First-principles data

formula & symmetry & case & theory & result & measured \\
\hline
La$_{7}$YSe$_{12}$ & C2 & - & GGA-PBEsol & shear modulus (Hill average) 18.05 GPa; Young's modulus (Hill average) 46.75 GPa; highest zone-centre vibration of the computed cell 201.1 cm⁻¹; energy of mixing from La2Se3 and Y2Se3 in the Fddd structure -0.421 meV/atom; Poisson's ratio (Hill average) 0.295; longitudinal speed of sound in a polycrystal 3.518 km/s & - \\
Al3N2As & P3m1 & - & DFT-LDA & formation energy -0.90 eV/atom & - \\
černýite (copper cadmium tin sulfide) & - & uniaxial strain ε = +1.2% along [001] & GGA-PBEsol & volume 20.7 Å³/atom & - \\
MoPt3 & Pm-3m & - & GGA-PBEsol & density of states within about 0.2 eV of the Fermi level 1.157 states/eV per atom; mean Fermi velocity 3.114 10⁵ m/s; spin polarisation near the Fermi level 10.39 %; largest spin moment on one atom 1.156 μB & - \\
Sn$_{6}$SiC & P3m1 & -0.75% (0001) biaxial strain & GFN1-xTB (tight binding) & energy relative to the unstrained cell 0.552 meV/atom; mean in-plane stress, positive in tension -0.482 GPa & - \\
RaSrMgMoO6 & F-43m & - & HSE & calculated smallest direct gap 3.608 eV; shear modulus (Hill average) 77.50 GPa; Young's modulus (Hill average) 194.8 GPa; elastic constant C11 214.4 GPa; elastic constant C12 93.40 GPa; elastic constant C44 91.46 GPa & - \\
SrCa$_{5}$S$_{2}$Se$_{4}$ & C2/m & - & GGA-PBEsol & mean electronic relative permittivity 5.575; long-wavelength refractive index (mean over directions) 2.361 & - \\
Hg$_{3}$As$_{2}$Br$_{2}$ & P$\bar{1}$ & - & HSE06+D3 & calculated band gap 1.38 eV & - \\
beta-bismuth tetratitanate & - & uniaxial strain ε = -0.5% along [010] & GGA-PBEsol & energy relative to the unstrained cell 0.227 meV/atom; uniaxial stress, positive in tension -1.168 GPa & - \\
LiRuIn$_{2}$ & Fm$\bar{3}$m & - & GAM & volume 17.7 Å³/atom & volume = 16.69 Å³/atom (diffraction) \\
Pd$_{2}$Au$_{2}$Zn & I4/mmm & - & r²SCAN & resistivity from phonons at 300 K (in the basal plane) 3.068 μΩ cm; resistivity from phonons at 300 K (along c) 3.503 μΩ cm; electron-phonon coupling constant λ 0.140; electrons' mean free path at 300 K 37.63 nm & - \\
YZrTi$_{2}$P$_{2}$ & I4mm & - & r²SCAN & bulk modulus 128 GPa & - \\
CuGaSe$_{2}$ (copper gallium diselenide) & P3m1 & in the CuInSe$_{2}$ lattice & GGA-PBEsol & density of states within about 0.2 eV of the Fermi level 0.221 states/eV per atom & - \\
MgNbVO2F8 & Cm & - & r2SCAN+rVV10 & formation energy -3.25 eV/atom & - \\
LiCdCl3 & Pm-3m & - & GGA-PBEsol & electron effective mass 0.25 m_e & - \\
weberite-type La$_{3}$TaO$_{7}$ & - & - & RS-DDH & calculated smallest direct gap 5.679 eV & band gap = 4.6 eV (orthorhombic weberite) \\